With r²SCAN, we obtain for Fe3Ir2Rh4 [C2/m] a volume of 13 Å³/atom.

Calculations on Br4InY [C2/m] with r2SCAN+rVV10 yield a volume of 35 Å³/atom.

When C6H5FN2O2 (P21/c) is measured, the volume is 9.74 Å³/atom (120 K, diffraction). With r2SCAN+rVV10, we obtain for C6H5FN2O2 [P21/c] a volume of 9 Å³/atom.

With r²SCAN, we obtain for Ga9Mg11Ni4 [Cmmm] a volume of 17 Å³/atom.

With r2SCAN+U, we obtain for CuEuO6Se2 [C2/c] a volume of 15 Å³/atom.

With r²SCAN, we obtain for AlB2-type BaGa2 a volume of 29 Å³/atom.

Calculations on La3Co2(CN)2N [I4/mmm] with r²SCAN yield a volume of 13 Å³/atom.

Calculations on HgZnGeS4 [I-4] with r²SCAN yield a volume of 23 Å³/atom.

Calculations on Ba6Nb10O51Si8Ti2 [P1] with r²SCAN yield a volume of 14 Å³/atom.

With r2SCAN+rVV10, we obtain for ScAlPo3 [Ama2] a volume of 36 Å³/atom.

Calculations on CaIrO6Sr [P-31c] with r²SCAN yield a volume of 15 Å³/atom.

With r²SCAN, we obtain for CHf6O [C2/m] a volume of 18 Å³/atom.